Sc3PdPt2 (P-3m1) by r²SCAN => reflectance at 450 nm 18 %, reflectance at 550 nm 52 %, reflectance at 633 nm 59 %, reflectance at 650 nm 62 %
Nb3AlB8 (P6/mmm) by r²SCAN => Al-site V_zz 0.80 ×10²¹ V/m², aluminum electric field gradient (EFG) asymmetry parameter 0.00, magnitude of C_Q(Al) 2.84 MHz, highest-frequency Al NQR line 0.853 MHz
CaFe3(CO3)4 (R3) by r2SCAN+U => conduction-band density-of-states effective mass 7.6 m_0, 300 K effective density of conduction-band states N_C 5.3e+20 cm⁻³, separation between the lowest conduction band and the next one of the same spin 0.02 eV, density of states effective mass of holes 27 m_0, effective density of states in the valence band at room temperature 3.6e+21 cm⁻³, VB1–VB2 splitting in the spin channel of the VBM 0.00 eV
Cs2TaBr4F2 (C2/m) by r2SCAN+rVV10 => ΔE_hull 22 meV atom⁻¹, cohesive energy 4.13 eV/atom, density 4.67 g/cc, formation energy with SOC -2.176 eV/atom
Y2NiGa (P2_1/m) by r²SCAN => single-crystal elastic constant C46 4.6 GPa
Ba4GaSi3 (Pmm2) by r²SCAN => magnetic moment per atom 0.1 μ_B/atom
CaFeGaO4 (Cmcm) by r2SCAN+U => Pugh ratio (K/G) 3.21, longitudinal elastic wave velocity (v_l) 6.38 km s⁻¹, speed of sound (transverse waves) 2.99 km s⁻¹, average speed of sound 3.37 km s⁻¹, θ_D 427 K, minimum lattice thermal conductivity κ_min 1.2 W/m-K
YP3O9 (Cc) by r²SCAN => effective mass of holes at 3° to the c-axis 5.1 m_0, m_h* (3° from a*) 8.3 m_0, m_h* along b 23 m_0
C17H16BrClN2Pt (P-1) by r2SCAN+rVV10 => calculated VBM–CBM gap 2.8 eV
SrLaNi2Ge4 (Amm2) by r²SCAN => mean atomic volume 20 Å³ per atom
Y6Ni2Pt (Immm) by r²SCAN => enthalpy of formation -0.5 eV/atom
Cs3ScV2O8 (P-3m1) by r²SCAN => band gap pressure coefficient 9.1 meV/GPa, calculated V(dE_g/dV) -0.50 eV, calculated direct-gap volume deformation potential a_V -1.15 eV, bulk modulus of elasticity 54.6 GPa
RbSrIrCl6 (P312) by r2SCAN+rVV10 => average Bader charge of Rb 0.88 e, average Bader charge of Sr 1.63 e, average Bader charge of Ir 1.07 e, average Bader charge of Cl -0.60 e
C18H14N8 (P-1) by HSE06 => calculated VBM–CBM gap 4.1 eV
SmHS (P-6m2) by r²SCAN => nearest-neighbour bond length d(Sm–H) 2.22 Å, nearest-neighbour bond length d(Sm–S) 2.93 Å
Na2Ni(SeO3)2 (P-3) by r2SCAN+U => electron occupation of the 3d subshell per nickel atom 8.2, mean energy of the filled nickel 3d states measured from the valence band edge -2.56 eV, electron occupation of the 4p subshell per selenium atom 2.2, mean energy of the filled selenium 4p states measured from the valence band edge -4.98 eV, electron occupation of the 2p subshell per oxygen atom 5.0, mean energy of the filled oxygen 2p states measured from the valence band edge -2.74 eV
RbSmMo2O8 (Pbcn) by HSE06 (remark: 4f levels left out) => calculated VBM–CBM gap 5.1 eV
La3NiIr2Sn3 (P-62m) by r²SCAN => average QTAIM atomic volume of La 20.9 Å^3, average QTAIM atomic volume of Ni 16.7 Å^3, average QTAIM atomic volume of Ir 26.6 Å^3, average QTAIM atomic volume of Sn 23.9 Å^3
VFeRuIr (Pmmm), 193Ir Mössbauer spectrum by r²SCAN => δ(Ir) relative to metallic Ir 1.29 mm/s
C4H7LiO6 (P2_1/c) by r2SCAN+rVV10 => incompressibility 21 GPa
Eu2GeSe4 (P2_1/m) by r2SCAN+rVV10 => mean atomic volume 27 Å³ per atom; vs experiment: Eu2GeSe4 (P21): volume = 28.02 Å³/atom (diffraction)
MnGaSi (I4/mmm) by HSE06 => calculated VBM–CBM gap 0.0 eV
Ti6PdAs2 (P-62m) by r²SCAN => Drude plasma frequency 3.11 eV, Fermi-surface rms average of v_F 2.68 ×10⁵ m/s, ρ_0λ product 14.3 ×10⁻¹⁶ Ω m², minimum plasma energy ħω_p 2.10 eV, max. plasma freq. 4.49 eV, electrical resistivity times electron mean free path (ρ·λ) for transport along the best axis 7.00 ×10⁻¹⁶ Ω m²
ZnSn2O5 (Cmcm) by HSE06 => calculated VBM–CBM gap 2.7 eV